Calculated properties

Sn2GeSi (P-4m2); PET-OMat-S (machine-learned potential); cell volume per atom: 29.0 Å³ per atom
rhombohedral NaBiTi2O6 (sodium bismuth titanium oxide) (R3); PBEsol; cell volume per atom: 11.6 Å³ per atom
trigonal CdGeN2 (P3m1), (0001) biaxial strain, ε = +3%; PET-OMat-S (machine-learned potential); cell volume per atom: 14.7 Å³ per atom
RbCdSb (P4/nmm), -1.2% biaxial strain in the (001) plane; r2SCAN; cell volume per atom: 34.1 Å³ per atom
trigonal ordered WS0.75Se1.25 (P3m1); GFN1-xTB (tight binding); cell volume per atom: 18.0 Å³ per atom
SiO2 (C2), -2% biaxial strain in the (001) plane; LDA; cell volume per atom: 16.1 Å³ per atom; vs measured: unstrained SiO2 (P3221): volume = 12.55 Å³/atom (diffraction)
tetragonal TaVN2 (tantalum vanadium nitride) (P4/mmm); PBE (remark: not the ground state); cell volume per atom: 10.0 Å³ per atom
YTaO4 (C2/m), -2% uniaxial strain along [100]; PBE; cell volume per atom: 15.4 Å³ per atom; vs measured: unstrained YTaO4 (P2/c): volume = 12.25 Å³/atom (diffraction)
zinc-blende Si0.5Ge0.5 (F-43m), (110) biaxial strain, ε = -1.6%; Tersoff (force field); cell volume per atom: 20.8 Å³ per atom
zinc-blende BN, [111] axis strained uniaxially by -1.5%; r2SCAN; cell volume per atom: 5.8 Å³ per atom; vs measured: unstrained BN (F-43m): volume = 5.91 Å³/atom (diffraction)
BaPbRu2O6 (I-42m); MACE-MPA-0 (machine-learned potential); cell volume per atom: 13.1 Å³ per atom
hexagonal Au2Cu intermetallic (P6_3/mmc); PBEsol; cell volume per atom: 15.3 Å³ per atom
hexagonal ordered W0.5Mo0.5Te2 (P-6m2); LDA; cell volume per atom: 24.1 Å³ per atom
Rh2Cu (I4/mcm); PBE; cell volume per atom: 13.9 Å³ per atom
β-GaS (P63/mmc), -0.8% biaxial strain in the (0001) plane; PET-OMat-S+D3(BJ) (machine-learned potential); cell volume per atom: 21.2 Å³ per atom; vs measured: unstrained GaS (P63/mmc): volume = 21.57 Å³/atom (diffraction)
CdPSe3 (R-3), -1% biaxial strain in the (0001) plane; r2SCAN+D3(BJ); cell volume per atom: 24.4 Å³ per atom
hexagonal InN (indium nitride) (P6_3/mmc); SevenNet-l3i5 (machine-learned potential); cell volume per atom: 13.6 Å³ per atom; vs measured: InN (P63mc): volume = 15.39 Å³/atom (diffraction)
cubic PtMn3 intermetallic (Pm-3m); PET-OMat-S (machine-learned potential) (remark: not the ground state); cell volume per atom: 13.1 Å³ per atom; vs measured: volume = 14.08 Å³/atom (diffraction)
monoclinic CuZr intermetallic (Cm); MACE-MPA-0 (machine-learned potential); cell volume per atom: 17.8 Å³ per atom
trigonal In6PAs5 (P3m1); MACE-MPA-0 (machine-learned potential); cell volume per atom: 29.2 Å³ per atom
rhombohedral ordered PdAl0.75Ga0.25 (R3); PET-MAD-S 1.6 (machine-learned potential); cell volume per atom: 14.5 Å³ per atom
InAgSe (P4/mmm), at 15 GPa; PBEsol; cell volume per atom: 21.6 Å³ per atom
LiI (Fm-3m), at 2 GPa; LDA; cell volume per atom: 22.9 Å³ per atom; vs measured: LiI (Fm-3m) at ambient pressure: volume = 27.00 Å³/atom (diffraction)
WSSe (R3m); PET-MAD-S 1.6+D3(BJ) (machine-learned potential); cell volume per atom: 19.1 Å³ per atom
monoclinic CeYCo4Si4 (cerium yttrium cobalt silicide) (C2/m), (001) biaxial strain, ε = +1%; PET-OMat-S (machine-learned potential); cell volume per atom: 15.1 Å³ per atom
trigonal Ag2CuAl intermetallic (P3m1), [11-20] axis strained uniaxially by -1.6%; PBEsol; cell volume per atom: 14.9 Å³ per atom
trigonal TaAsCl (P-3m1); PBE+D3(BJ); cell volume per atom: 18.8 Å³ per atom
rhombohedral RuNi intermetallic (R-3m), (0001) biaxial strain, ε = +1%; SevenNet-0 (machine-learned potential); cell volume per atom: 12.7 Å³ per atom
trigonal ordered Al0.5Ga0.5P (P3m1); PET-MAD-S 1.6 (machine-learned potential); cell volume per atom: 20.4 Å³ per atom
In5P4As (Imm2); PBE; cell volume per atom: 27.0 Å³ per atom
monoclinic Cd4SSeTe2 (Pm), (001) biaxial strain, ε = -1.5%; PBEsol; cell volume per atom: 29.7 Å³ per atom
orthorhombic Sn3SSe2 (Immm); PET-OMAD-S (machine-learned potential); cell volume per atom: 25.4 Å³ per atom